{"compound": "zinc-blende CdTe", "space_group": "F-43m", "system": "-1% biaxial strain in the (110) plane", "method": "PET-OMAD-S+D3(BJ) (machine-learned potential)", "energy relative to the unstrained cell [meV/atom]": 1.318, "mean in-plane stress, positive in tension [GPa]": -0.649}
{"compound": "In2Ga3P5", "space_group": "R3m", "method": "HSE", "calculated smallest direct gap [eV]": 1.635, "hole mass (harmonic mean over directions) [m_e]": 0.257, "experiment": "Ga0.6In0.4P (alloy, F-43m): band gap = 1.85 eV (approximate; 30-35 nm film made by In ion implantation of GaP(111) and annealing)"}
{"compound": "chalcopyrite AgAlS2", "space_group": "I-42d", "system": "+2.4% biaxial strain in the (110) plane, other dimensions held", "method": "GGA-PBEsol", "lowest optical phonon at the zone centre (negative if imaginary) [cm⁻¹]": 40.66}
{"compound": "Al2PAs", "space_group": "P3m1", "system": "-2.4% biaxial strain parallel to (0001)", "method": "r²SCAN", "remark": "without LO-TO splitting", "top optical phonon [cm-1]": 440}
{"compound": "m-gallium telluride", "system": "[010] axis strained by +4.5%, remaining dimensions unchanged", "method": "rVV10", "calculated smallest direct gap [eV]": 0.196, "experiment": "unstrained GaTe (monoclinic layered, C2/m): band gap = 1.66 eV (photoluminescence)"}
{"compound": "Rb2CuBr3Cl", "space_group": "Amm2", "method": "r2SCAN+rVV10", "remark": "not the ground state; doubtful", "hole mass (harmonic mean over directions) [m_e]": 1.589}
{"compound": "Ba2LiAuAs2", "space_group": "P-6m2", "method": "r²SCAN", "remark": "without LO-TO splitting", "top optical phonon [cm-1]": 340}
{"compound": "IrAu3", "space_group": "Pm-3m", "system": "in the IrPd3 lattice", "method": "GGA-PBEsol", "remark": "doubtful", "density of states within about 0.2 eV of the Fermi level [states/eV per atom]": 0.746}
{"compound": "Y3InO", "space_group": "Pm-3m", "method": "BEEF-vdW", "Poisson's ratio (Hill average)": 0.260, "longitudinal speed of sound in a polycrystal [km/s]": 4.883, "transverse speed of sound in a polycrystal [km/s]": 2.781, "elastic Debye temperature [K]": 327.9}
{"compound": "BaScCuTe3", "space_group": "Cmcm", "method": "AM05", "remark": "doubtful: it includes the strain energy of another functional's geometry", "energy of formation [eV/atom]": -1.14}
{"compound": "CaPtSiGe2", "space_group": "I4mm", "system": "+1.2% biaxial strain parallel to (110)", "method": "HSE", "remark": "without LO-TO splitting", "top optical phonon [cm-1]": 361}
{"compound": "Zr4FeNi", "space_group": "I422", "method": "HSE", "density of states within about 0.4 eV of the Fermi level [states/eV per atom]": 0.705, "highest zone-centre vibration of the computed cell [cm⁻¹]": 220.3, "energy of mixing from Zr2Ni and Zr2Fe in the I4/mcm structure [meV/atom]": 11.25}
{"compound": "HfMoB4", "space_group": "Immm", "method": "GGA-PBEsol", "longitudinal speed of sound in a polycrystal [km/s]": 7.830, "transverse speed of sound in a polycrystal [km/s]": 4.843, "elastic Debye temperature [K]": 760.9}
{"compound": "Ag2HgGeTe4", "space_group": "I-42m", "method": "PET-OMat-S (machine-learned potential)", "shear modulus (Hill average) [GPa]": 12.58, "Young's modulus (Hill average) [GPa]": 33.93, "elastic constant C11 [GPa]": 46.81, "elastic constant C12 [GPa]": 32.17, "elastic constant C13 [GPa]": 32.92, "elastic constant C33 [GPa]": 46.64}
{"compound": "BaSrZnF6", "space_group": "Imm2", "method": "r²SCAN", "lowest optical phonon at the zone centre (negative if imaginary) [cm⁻¹]": -134.0, "mean electronic relative permittivity": 2.371, "long-wavelength refractive index (mean over directions)": 1.540}
{"compound": "SrAg2SiSTe3", "space_group": "Cm", "method": "GGA-PBEsol", "energy of formation [eV/atom]": -0.54}